Ca3AsCl3 (Pm-3m): theory against experiment

Lattice constant a
- expt.: 5.76 Å
- calculated, DFT (PBEsol): 5.691 Å
- calculated, DFT (r2SCAN): 5.75 Å